DFT results

- WMoS4 (P-6m2), +0.5% biaxial strain in the (0001) plane: PBE+D3(BJ) mean electron mass 0.58 electron masses
- NbWS2Se2 (#187), biaxial ε∥ = +1%, (0001) plane: PBE+D3(BJ) density of states within about 0.2 eV of the Fermi level 0.451 states/eV per atom, energy relative to the unstrained cell 2.479 meV/atom, mean in-plane stress, positive in tension 2.258 GPa
- half-Heusler TaFeSb: r²SCAN volume 17.3 Å³ per atom
- lithium hexafluoromanganate(IV) (#163), uniaxial strain ε = +1.5% along [0001]: PBE mean transverse strain -0.240 %
- Pb3ZnS2Se2 (Cm): LDA lowest optical phonon at the zone centre (negative if imaginary) -25.73 cm⁻¹
- Al4Se3S (#156): PET-OMAD-S+D3(BJ) (machine-learned potential) (remark: without LO-TO splitting) top optical phonon 466 cm⁻¹
- InB4As5 (#160): PBEsol density of states within about 0.2 eV of the Fermi level 0.231 states/eV per atom
- In4SbP3 (#215), biaxial ε∥ = +2.4%, (001) plane: LDA lowest optical phonon at the zone centre (negative if imaginary) 54.62 cm⁻¹
- Mn2NiHgAl4 (#47): PET-OMat-S (machine-learned potential) bulk modulus 117 GPa
- Zr4Al2CN (#149): BLYP density of states within about 0.4 eV of the Fermi level 0.367 states/eV per atom
- Pb2NbRuO6 (#123): r²SCAN volume 12.9 Å³ per atom
- Ga4AlPAs4 (Cm), +1.5% biaxial strain in the (001) plane: PBEsol mean electron mass 0.05 electron masses
- GeSi7 (#160), (0001) biaxial strain, ε∥ = -4.5%, ε⊥ = 0: LDA calculated band gap 0.00 eV
- Li3Zn (#225), cell parameters taken from Li3Au: PBEsol calculated band gap 0.00 eV
- Heusler Ni2MnIn, biaxial ε∥ = -2.4%, (001) plane: PET-OMat-S (machine-learned potential) volume 13.8 Å³ per atom [experiment: unstrained Ni2MnIn (Fm-3m): volume 13.96 Å³/atom (diffraction)]
- CoMo (#221): revTPSS energy of formation 0.24 eV per atom
- Ca2ScTaO6 (#25): HSE06 calculated band gap 4.30 eV
- InBr, sheet: HSE06@PBE calculated band gap 3.07 eV
- ZnSnBr6, sheet: PBEsol electron affinity 5.00 eV
- Ca2F3Cl (#160): PBEsol energy of formation -3.55 eV per atom
- WC-type tantalum nitride, uniaxially strained by +3.6% along [0001], zero transverse strain: PET-OMat-S (machine-learned potential) (remark: without LO-TO splitting) top optical phonon 469 cm⁻¹
- Ti2AlGaO6 (#146), biaxial ε∥ = -1.5%, (0001) plane: PET-OMat-S (machine-learned potential) volume 10.0 Å³ per atom
- Ta2W2Se5Te3 (#156), biaxial ε∥ = +3%, (0001) plane: rev-vdW-DF2 energy relative to the unstrained cell 21.97 meV/atom, mean in-plane stress, positive in tension 4.916 GPa
- MgRuP2 (#160), at 3 GPa: PET-OMAD-S (machine-learned potential) volume 19.4 Å³ per atom